Within r2SCAN meta-GGA, MoWN (space group R3m, rhombohedral) (under an applied pressure of 1.5 GPa) is found to have an average volume per atom of 12.0 Å^3/atom. Within DFT-LDA, ordered Zr₀.₇₅Ti₀.₂₅Se₂ (space group Pmm2, orthorhombic) is found to have an average volume per atom of 22.0 Å^3/atom. Within DFT (PBEsol), In4AlP3Sb2 (space group R3m) is found to have an average volume per atom of 27.8 Å^3/atom. ordered Ge₀.₆₂₅Si₀.₃₇₅ (space group P3m1, trigonal) (uniaxial strain ε = +1.2% along [11̄00]) was studied in DFT (PBEsol), where its average volume per atom equals 21.8 Å^3/atom. Within PET-OMat-S (machine-learned potential), WTaO₅ (space group Amm2, orthorhombic) is found to have an average volume per atom of 14.2 Å^3/atom. 2H-Si₀.₅Ge₀.₅ was studied in r2SCAN meta-GGA, where its average volume per atom equals 21.3 Å^3/atom. Cs2PdAgF6 (space group Fm-3m) was studied in PET-MAD-S 1.6 (machine-learned potential), where its average volume per atom equals 17.2 Å^3/atom. Within DFT (PBEsol), Sn₄Ag₃Pd (space group P2/m, monoclinic) is found to have an average volume per atom of 21.6 Å^3/atom. Within PET-OMAD-S (machine-learned potential), RuFe3C4 (space group R3) (-0.75% biaxial strain in the (11-20) plane) is found to have an average volume per atom of 8.4 Å^3/atom. L12 Ag₃Mg was studied in DFT-LDA, where its average volume per atom equals 16.4 Å^3/atom. In the lab, it shows a volume of 17.34 Å³/atom (diffraction). HfTi₂O₅ (space group Cm, monoclinic) was studied in r2SCAN meta-GGA, where its average volume per atom equals 11.8 Å^3/atom. CoIr (space group Pm, monoclinic) ((010) biaxial strain, ε = -3%) was studied in PET-OMat-S (machine-learned potential), where its average volume per atom equals 12.3 Å^3/atom. orthorhombic Mo₂C (under an applied pressure of 5 GPa) was studied in DFT (PBE), where its average volume per atom equals 12.4 Å^3/atom. LuTaP2Cl2 (space group R-3m) (at 6 GPa) was studied in DFT (PBEsol), where its average volume per atom equals 17.7 Å^3/atom. Gd₂O₂Se (space group P3̄m1, trigonal) (uniaxial strain ε = -2.4% along [0001]) was studied in MACE-MPA-0 (machine-learned potential), where its average volume per atom equals 18.1 Å^3/atom. In the lab, unstrained Gd2O2Se (P-3m1) shows a volume of 17.81 Å³/atom (diffraction). MoTaSe₃Te (space group P3m1, trigonal) was studied in vdW-DF-cx, where its average volume per atom equals 22.2 Å^3/atom.